Simulation summary

## intermetallic PdRu (P-3m1)
SevenNet-l3i5 (machine-learned potential) results
K0: 219 GPa

## intermetallic La3Ru2Sn3 (C2/m)
GGA-PBEsol results
θD from the mean sound velocity: 240.1 K

## TiSn2Se5S (Cm)
r²SCAN+D3(BJ) results
formation energy per atom: -0.71 eV/atom

## intermetallic FeCo5Pd (R3m), -1.6% uniaxial deformation along [11-20]
GGA-PBEsol results
lattice parameter along the a axis: 2.532 angstrom
lattice constant c: 42.84 angstrom
density ρ: 9.682 g/cc
mean nearest-neighbor separation: 2.442 angstrom
shortest center-to-vertex distance in the Co coordination polyhedron: 2.420 angstrom
longest Co–neighbour distance in the first coordination sphere: 2.639 angstrom

## intermetallic Pt2CuAl4 (R-3m)
SevenNet-0 (machine-learned potential) results
formation energy per atom: -0.81 eV/atom

## Cu2ZnGeTe4 (I-42m), -0.5% biaxial strain in the (110) plane
r²SCAN results
volume: 27.0 Å³/atom

## Cu6GeO8 (Fm-3m), 6 GPa
GGA-PBEsol results
volume: 11.8 Å³/atom

## potassium tantalate (Cmmm)
GLLB-SC results
calculated minimum vertical band gap: 5.078 eV
expt.: KTaO3 (Pm-3m): smallest direct gap 4.15 eV (295 K, spectroscopic ellipsometry)